DFT results

When ZrTi3O8 (space group C222) ([001] axis strained by +2%, remaining dimensions unchanged) is calculated with GFN1-xTB (tight binding), the energy relative to the unstrained structure is 3.179 meV/atom and the σ (uniaxial, tension positive) is 4.557 GPa.
We ran DFT (LDA) on a nanosheet of GeSe (germanium(II) selenide) (+1.6% uniaxial strain along the shortest lattice vector) and found that its hole effective mass (harmonic mean over directions) is 0.123 m₀.
We ran DFT (PBEsol) on YTaO4 (space group P-4m2) and found that its cell parameter a is 3.555 Å, its cell length c is 5.320 Å, its D_calc is 8.247 g/cm3 and its nearest-neighbor distance averaged over all atoms is 2.097 Å. Experiment gives YTaO4 (phase not stated) a density of 7.5 g/cm³ (Nb-activated phosphor).
We ran PBE+U on KCr7O12 (space group R-3) and found that its theoretical lowest unoccupied minus highest occupied band energy on the Brillouin-zone sampling grid (can exceed the band gap, 0 if smaller than 0.1 eV) is 0.00 eV.
When cuprite red copper oxide (uniaxial [001] strain of +1.5%) is calculated with DFT (PBE) (remark: without LO-TO splitting), the highest Γ-point phonon frequency is 623 1/cm. In experiments on unstrained Cu2O (cuprite, Pn-3m), the highest zone-centre phonon is 605 cm⁻¹ (single crystal, infrared reflectance with Kramers-Kronig transformation).
We ran DFT (PBEsol) on Ba2S3 (space group I4_1md) (uniaxial [001] strain of +1.5%) and found that its total (electronic + ionic) dielectric constant is 14.7.
When HfZrO4 (hafnium zirconate) (space group I-4m2) is calculated with GW (G₀W₀@PBE), the theoretical energy gap is 5.90 eV.
When Sr2ZrNbO6 (space group P4/mmm) (at 9 gigapascals) is calculated with DFT (PBEsol), the mean density of states in a window of roughly ±0.2 eV centred on EF is 0.185 states/eV per atom.